{"formula": "MgCdHF3", "sg": "Cmcm", "xc": "optB88-vdW", "calculated band-gap energy [eV]": 4.35}
{"formula": "HfTiVN3", "sg": "I4mm", "xc": "GGA-PBEsol", "calculated band-gap energy [eV]": 0.00}
{"formula": "PbTiO2S", "sg": "Pmm2", "case": "at p = 9 GPa", "xc": "LAK", "average volume per atom [Å³/atom]": 15.2}
{"formula": "Li3Co2NiO6", "sg": "C2/m", "case": "(001) biaxial strain, ε = -1.6%", "xc": "DFT-LDA", "electronic density of states near the Fermi level (within about 0.4 eV) [states/eV per atom]": 0.457, "spin polarization near the Fermi level [%]": 35.63, "largest on-site spin moment [Bohr magnetons]": 0.802}
{"formula": "Cu4PdNiSn2", "sg": "Pmm2", "case": "(001) biaxial strain, ε = -2%", "xc": "GGA-PBEsol", "average volume per atom [Å³/atom]": 13.7}
{"formula": "Pt2Co2GeSi3", "sg": "Pm", "xc": "GGA-PBEsol", "average volume per atom [Å³/atom]": 13.4}
{"formula": "ordered Ga0.5Al0.5P", "sg": "R3m", "case": "shear strain of +1.2% between the [0001] and [1-100] directions", "xc": "GGA-PBEsol", "remark": "without LO-TO splitting", "highest-frequency Γ mode without LO–TO splitting [cm⁻¹]": 457}
{"formula": "beta-Co", "xc": "revPBE", "θD from the mean sound velocity [K]": 466.2, "experiment": "Debye temperature = 410 K (cubic)"}
{"formula": "SnSi3", "sg": "Pmma", "case": "+1.5% uniaxial strain along [010]", "xc": "SevenNet-0 (machine-learned potential)", "E(ε) − E(0) [meV atom⁻¹]": 1.241, "longitudinal stress in uniaxial tension (+) or compression (−) [GPa]": 1.142}
{"formula": "PbTiO2Se", "sg": "Pmm2", "case": "with the lattice vectors of PbTiO2S", "xc": "rev-vdW-DF2", "mean nearest-neighbour (NN) spacing [Å]": 2.149, "avg. NN distance at the Se site (4 neighbors) [Å]": 2.671}
{"formula": "Ta2O5", "sg": "Pmmn", "xc": "r²SCAN", "θD from the mean sound velocity [K]": 405.8}
{"formula": "ordered WS0.5Se1.5", "sg": "P-3m1", "xc": "PET-OMAD-S+D3(BJ) (machine-learned potential)", "energy per atom referenced to the P3m1 atomic arrangement [meV atom⁻¹]": 2.736}
{"formula": "calcite-type ScBO3", "sg": "R-3c", "xc": "GGA-PBE", "static relative permittivity": 15.1}
{"formula": "Pb4Mn4PAs3", "sg": "Pmm2", "xc": "r²SCAN", "electronic density of states near the Fermi level (within about 0.4 eV) [states/eV per atom]": 0.497, "largest on-site spin moment [Bohr magnetons]": 3.387}
{"formula": "InGaAl2N4", "sg": "P3m1", "case": "+1% uniaxial strain along [1-100], other dimensions held", "xc": "HSE06@PBE", "calculated band-gap energy [eV]": 2.38}
{"formula": "MgAl", "sg": "Fd-3m", "xc": "AM05", "remark": "doubtful: it includes the strain energy of another functional's geometry", "energy per atom referenced to the R-3m atomic arrangement [meV atom⁻¹]": 10.20}
{"formula": "Zn2InAlO5", "sg": "P63/mmc", "case": "+2% biaxial strain in the (0001) plane, other dimensions held", "xc": "MACE-MPA-0 (machine-learned potential)", "E(ε) − E(0) [meV atom⁻¹]": 9.392, "average of the two in-plane principal stresses (tension taken as positive) [GPa]": 6.052}
{"formula": "PtIn2", "sg": "Fm-3m", "xc": "GGA-PBEsol", "electronic density of states near the Fermi level (within about 0.2 eV) [states/eV per atom]": 0.376, "average band velocity magnitude at EF [10⁵ m/s]": 11.41, "isotropic shear modulus μ (Hill approximation) [GPa]": 30.96, "E_VRH [GPa]": 84.76, "C11 [GPa]": 145.5, "C12 [GPa]": 88.79}
{"formula": "Fe4Ni", "sg": "Fmmm", "case": "(001) biaxial strain, ε = +1%", "xc": "EAM (force field)", "average volume per atom [Å³/atom]": 11.6}
{"formula": "Ta3VS8", "sg": "P3m1", "xc": "PBE+D3(BJ)", "formation energy per atom [eV per atom]": -1.13}
{"formula": "ordered Hf0.75Ti0.25N", "sg": "I4/mmm", "case": "(001) biaxial strain, ε = +2.4%", "xc": "GGA-PBE", "average volume per atom [Å³/atom]": 11.7}
{"formula": "HfTa3O8", "sg": "Immm", "xc": "GGA-PBE", "average volume per atom [Å³/atom]": 12.2}
{"formula": "CCTO (CaCu3Ti4O12)", "case": "(111) biaxial strain, ε = -0.75%", "xc": "GGA-PBEsol", "a [Å]": 7.351, "volumetric mass density [g cm⁻³]": 5.136, "mean nearest-neighbour (NN) spacing [Å]": 1.975, "smallest first-neighbour distance of calcium [Å]": 2.569, "d_max from Ca to its first coordination shell [Å]": 2.588, "ε⊥ (normal to the (111) plane) [%]": 0.678, "experiment": "unstrained CaCu3Ti4O12 (body-centred cubic CCTO structure, Im-3): a = 7.393 Å (ceramic, XRD)"}
{"formula": "AlSb", "sg": "F-43m", "case": "(001) biaxial strain, ε = +3%", "xc": "GGA-PBEsol", "E(ε) − E(0) [meV atom⁻¹]": 12.59, "average of the two in-plane principal stresses (tension taken as positive) [GPa]": 2.203}
{"formula": "ordered Ge0.75Si0.25", "sg": "P-4m2", "case": "(100) biaxial strain, ε = -1%", "xc": "r²SCAN", "average volume per atom [Å³/atom]": 21.7}
{"formula": "Ag5FBr4", "sg": "I4/mmm", "xc": "GGA-PBEsol", "a [Å]": 9.130, "c [Å]": 5.424, "volumetric mass density [g cm⁻³]": 6.449, "mean nearest-neighbour (NN) spacing [Å]": 2.560}
{"formula": "NiAs-type NiBi", "xc": "AM05", "electronic density of states near the Fermi level (within about 0.2 eV) [states/eV per atom]": 0.666, "average band velocity magnitude at EF [10⁵ m/s]": 5.840}
{"formula": "ordered Hf0.5Ti0.5N", "sg": "P-6m2", "xc": "SevenNet-0 (machine-learned potential)", "remark": "without LO-TO splitting", "highest-frequency Γ mode without LO–TO splitting [cm⁻¹]": 643}
{"formula": "beta-SrCN2", "xc": "GW (G₀W₀@PBE)", "calculated band-gap energy [eV]": 4.95}
{"formula": "TiGeO4", "sg": "F-43m", "case": "with the lattice vectors of SiGeO4", "xc": "r²SCAN", "remark": "doubtful", "hole effective mass (harmonic mean over directions) [m_0]": 2.323}
{"formula": "PtO2", "sg": "P63mc", "case": "-2% uniaxial strain along [1-100]", "xc": "PBE+D3(BJ)", "strain averaged over the two transverse directions [%]": 0.666}
{"formula": "Pb2Si3C3Sn2", "sg": "R3m", "case": "at 8 GPa", "xc": "GGA-PBEsol", "average volume per atom [Å³/atom]": 17.0}